Simulation summary

MoS2, sheet, +0.5% biaxial strain in its plane by LDA => work function 5.9 eV
Ti3V3Tl2C2 (space group No. 115) by PET-OMat-S (machine-learned potential) => atomic volume 15 Å³/atom
HgVF4 (space group No. 109) by r2SCAN => magnetization M 0.0 μB/atom
AuCo3Sn4 (space group No. 12) by revPBE => calculated electronic band gap 0.0 eV
TaMo2 (space group No. 139) by PBE => electronic DOS in a window of about ±0.2 eV centered on the Fermi energy 0.437 states/eV per atom, avg. Fermi velocity v_F 7.605 10⁵ m/s, orientationally averaged unscreened plasma frequency 6.845 eV, unscreened plasma energy in the basal plane 7.064 eV, intraband plasma frequency ω_p (E ∥ c) 6.386 eV, direction-averaged ρλ 9.165 10⁻¹⁶ Ω m²
Ge3Si5 (space group No. 156) by PBE => atomic volume 22 Å³/atom
half-Heusler LuNiSb by PBEsol (remark: without LO-TO splitting) => highest Γ-point phonon frequency 196 cm^-1
rock-salt ErSb (space group No. 225) by WC (remark: doubtful: the run may have ended in a false, metastable or unconverged electronic or spin state) => electronic DOS in a window of about ±0.2 eV centered on the Fermi energy 8.866 states/eV per atom, avg. Fermi velocity v_F 0.376 10⁵ m/s, spin polarization near the Fermi level -94.87 %
ScYAg6 (space group No. 166) by SevenNet-l3i5 (machine-learned potential) => atomic volume 20 Å³/atom
NiP (space group No. 194), on the lattice of NiAs by PBEsol => electronic DOS in a window of about ±0.2 eV centered on the Fermi energy 0.628 states/eV per atom, avg. Fermi velocity v_F 4.669 10⁵ m/s, max. atomic spin moment m_s 0.000 Bohr magnetons
Ge3Si3N8 (space group No. 6), +3% shear strain between [100] and [010] by PBEsol => hole effective mass (harmonic mean over directions) 1.209 m_0, strain energy E_s 2.383 meV per atom, shear stress 2.229 GPa
Ni3GeSi2 (space group No. 6), +2% uniaxial strain along [001] by LDA => electronic DOS in a window of about ±0.4 eV centered on the Fermi energy 0.310 states/eV per atom
FePd2Pt (space group No. 47), on the lattice of FeCo2Pt by PBEsol => mean nearest-neighbor separation 2.512 Å, average of the 12 shortest interatomic distances from the Pd site 2.565 Å
InS (space group No. 58), +2.4% biaxial strain in the (100) plane by MACE-MPA-0 (machine-learned potential) (remark: doubtful: it relaxed to a cell whose proportions differ from the given one's by over 8%) => min. optical phonon freq. at Γ (imag. as negative) 44.09 cm^-1
Sb2Se2Te, 2D form by r2SCAN => min. optical phonon freq. at Γ (imag. as negative) 47.99 cm^-1
PdAs6H12O4 (space group No. 12) by r2SCAN+rVV10 => density ρ 3.280 g/cm^3, mean nearest-neighbor separation 1.442 Å, lattice parameter b 7.682 Å, unit cell dimension c 6.171 Å, avg. 1NN shell distance (As site) 1.908 Å
ZnTaO3 (space group No. 221) by PBE => atomic volume 13 Å³/atom
WCrTe4 (space group No. 187), -1.2% biaxial strain in the (0001) plane by rev-vdW-DF2 (remark: doubtful: the run may have ended in a false, metastable or unconverged electronic or spin state) => electronic DOS in a window of about ±0.2 eV centered on the Fermi energy 0.434 states/eV per atom, spin polarization near the Fermi level 56.67 %, max. atomic spin moment m_s 2.188 Bohr magnetons, strain energy E_s 2.710 meV per atom
TiO2 (space group No. 136), on the lattice of SnO2 by PBE => second-order elastic constant C33 195.3 GPa, second-order elastic constant C44 64.15 GPa, polycrystalline Poisson's ratio ν (Hill average) 0.161, polycrystalline P-wave velocity 6.181 km/s, v_t (polycrystal) 3.929 km/s, Θ_D (elastic) 549.4 K; vs experimental value: unstrained TiO2 (P42/mnm): Debye temperature 781 K (from elastic constants, from Voigt-Reuss-Hill speeds of measured elastic constants); unstrained TiO2 (rutile, P42/mnm): C33 469.9 GPa (single crystal), C44 124.4 GPa (single crystal, 298 K, adiabatic), Poisson's ratio 0.28, longitudinal speed of sound 9.2 km/s (polycrystal), transverse speed of sound 5.04 km/s (isotropic polycrystalline average)
SrCaCo2O5 (space group No. 47) by PBEsol => lattice parameter a 3.582 Å, lattice parameter b 5.367 Å, unit cell dimension c 5.393 Å, density ρ 5.215 g/cm^3, mean nearest-neighbor separation 1.983 Å
MgIn (space group P4/mmm), -2% biaxial strain in the (110) plane by PBE (remark: doubtful) => strain energy E_s 4.837 meV per atom
Au2S (space group No. 224), at 1.5 GPa by PBEsol => calculated direct band gap 1.926 eV
BaZrAu4Al4 (space group No. 99) by PET-OMat-S (machine-learned potential) => atomic volume 21 Å³/atom
ZrMn4Al8 (space group No. 139) by PBE => atomic volume 14 Å³/atom